DFT results

With r2SCAN0, we obtain for β-PbO2 [P42/mnm] a theoretical least direct gap of 1.43 eV. With LAK, we obtain for hexagonal Pd2Si a formation energy of -0.54 eV/atom. Experiment gives it a formation enthalpy of -240 kJ/mol (298 K). With hybrid DFT (HSE06), we obtain for D024 Pd3Ti [P63/mmc] a formation energy of -0.73 eV/atom. Measurements on it find a formation enthalpy of -260 kJ/mol (powder, direct synthesis calorimetry). With DFT-PBEsol, we obtain for Li2MoO3(TeO3) [P21/c] a formation energy of -1.85 eV/atom. With evGW0, we obtain for cubic SnCsCl3 [Pm-3m] (on the r2SCAN+rVV10 structure) a theoretical band gap of 1.99 eV. As measured, it has a band gap of 2.83 eV (cubic perovskite, powder, 300 K, UV-visible diffuse reflectance). With PBE+D3, we obtain for pyrophanite (TiMnO3) [R-3] (remark: D3 may have made this false; in its own antiferromagnetic order) a magnetic moment of 0.00 μB/atom. Calculations on Mo5Ge3 [P63/mcm] with r2SCAN+rVV10 yield a formation energy of -0.02 eV/atom. With DFT (r2SCAN), we obtain for tetragonal CsO2 [I4/mmm] a volume of 23.9 Å³/atom. Experimentally, it has a volume of 24.55 Å³/atom (diffraction). Calculations on FeSO4 [Pnma] with HSE06+D3 (remark: D3 may have made this false) yield a lattice constant a of 8.698 Å, a lattice constant b of 6.741 Å and a lattice constant c of 4.773 Å. In experiments on it, a = 8.704, b = 6.801, c = 4.787 Å (293 K, diffraction, on the paper's own axes). With rev-vdW-DF2, we obtain for Ta4AlC3 [P63/mmc] a lattice constant a of 3.090 Å and a lattice constant c of 24.627 Å. As measured, it has a = 3.1, c = 24.1 Å (α). With DFT-PBEsol, we obtain for ZrCuCsS3 [Cmcm] a lattice constant a of 3.732 Å, a lattice constant b of 15.244 Å and a lattice constant c of 9.716 Å. Experimentally, ZrCuCsS3 (Cmcm) has a = 3.781 Å (single crystal, 293 K, single-crystal X-ray diffraction, on the paper's own axes). With r2SCAN+D3, we obtain for PtAs2 [Pa-3] a formation energy of -0.61 eV/atom. Experiment gives it a formation enthalpy of -176 kJ/mol (give or take 0.051, at 298 K, from decomposition pressures by torsion effusion). With HSEsol, we obtain for NH4Cl [P-43m] a lattice constant a of 3.791 Å. Calculations on MnBi2Te4 [R-3m] with SCAN (remark: without LO-TO splitting) yield a highest zone-center phonon of 149 cm-1. Calculations on antifluorite K2O with r2SCANh yield a theoretical band gap of 2.98 eV. Calculations on CeB4 [P4/mbm] with HSE06+D3 yield a lattice constant a of 7.151 Å and a lattice constant c of 4.076 Å. As measured, it has a = 7.202, c = 4.093 Å (tetragonal). Calculations on SiI4 [Pa-3] with HSE06, corrected for spin-orbit coupling yield a theoretical least direct gap of 3.80 eV. With DD-r2SCANH with spin-orbit coupling, we obtain for scheelite-type MoBaO4 (on the r2SCAN structure) a theoretical band gap of 7.05 eV. When it is measured, the optical gap is 4.5 eV (scheelite, powder, ball-milled 5 h at 500 rpm, crystallite size 24 nm, UV-Vis absorption). Calculations on NdB4 [P4/mbm] with r2SCANh yield a lattice constant a of 7.230 Å and a lattice constant c of 4.117 Å. When it is measured, a = 7.219, c = 4.102 Å (tetragonal). With PBE+D3, we obtain for orthorhombic perovskite PbSrO3 a theoretical band gap of 0.87 eV. As measured, it has a band gap of 1.76 eV (optical). Calculations on Ru4PrP12 [Im-3] with OFR2 yield a lattice constant a of 8.063 Å. In experiments on Ru4PrP12 (Im-3), a = 8.042 Å (filled skutterudite, 300 K, synchrotron diffraction). Calculations on Heusler AlVMn2 [Fm-3m] with DFT (r2SCAN) yield a spin moment of Mn of 3.29 μB and a spin moment of V of 2.02 μB. Measurements on AlVMn2 (Fm-3m) find an ordered moment of 1.5 μB (L21, for Mn, 298 K, neutron powder diffraction) and an ordered moment of 0.9 μB (for V, by neutron diffraction). With vdW-DF3-opt2, we obtain for FeGeO6H6 [P1] a theoretical least direct gap of 0.11 eV. Calculations on InI [Cmcm] with PET-MAD (a learned potential that was trained on r2SCAN), at its own relaxed structure and not DFT's yield a volume of 37.2 Å³/atom. When it is measured, the volume is 37.20 Å³/atom (diffraction). With BLYP, we obtain for NbN [Fm-3m] an isotropic shear modulus of 112 GPa, an isotropic Young's modulus of 296 GPa, an isotropic Poisson's ratio of 0.324, an elastic constant C11 of 579 GPa, an elastic constant C12 of 130 GPa and an elastic constant C13 of 130 GPa. Experiment gives it a shear modulus of 165 GPa (Voigt average of elastic constants measured by neutron scattering), a Young's modulus of 400 GPa (sound velocity), a Poisson's ratio of 0.26 (sound velocity), a C11 of 608 GPa (295 K, neutron scattering) and a C12 of 134 GPa (295 K, neutron scattering). Calculations on A15 PbNb3 with r2SCAN+D3 yield a lattice constant a of 5.322 Å. In experiments on PbNb3 (Pm-3n), a = 5.333 Å (diffraction). With LAK, we obtain for marcasite CrSb2 a volume of 25.1 Å³/atom. Experiment gives it a volume of 22.59 Å³/atom (diffraction). Calculations on CsCl-type AlFe with optB86b-vdW yield a volume of 11.7 Å³/atom. Experimentally, it has a volume of 12.32 Å³/atom (diffraction). Calculations on galena (PbS) [Fm-3m] with optB88-vdW (remark: without LO-TO splitting) yield a highest zone-center phonon of 61 cm-1. Experiment gives it a highest zone-centre phonon of 65.04 cm⁻¹ (300 K, zone-centre TO phonon). With revPBE+D3, we obtain for V2C [Pbcn] a volume of 10.4 Å³/atom. In experiments on it, the volume is 10.99 Å³/atom (diffraction). Calculations on Ca10Ge16B6O51 [Pba2] with DFT-PBE yield a theoretical band gap of 2.89 eV. Calculations on fluorite-type SrCl2 [Fm-3m] with revPBE+D3 yield an isotropic shear modulus of 13.7 GPa, an isotropic Young's modulus of 36.4 GPa, an isotropic Poisson's ratio of 0.324, an elastic constant C11 of 68.6 GPa, an elastic constant C12 of 17.4 GPa and an elastic constant C13 of 17.4 GPa. In the lab, it shows a shear modulus of 14.41 GPa (fluorite, single crystal, 298 K, isotropic Hill average from single-crystal elastic constants, Brillouin scattering), a Poisson's ratio of 0.327 (fluorite, 298 K, Hill average of single-crystal constants, Brillouin scattering elastic constants), a C11 of 70.2 GPa (195 K, ultrasonic pulse echo) and a C12 of 17.3 GPa (195 K, ultrasonic pulse echo).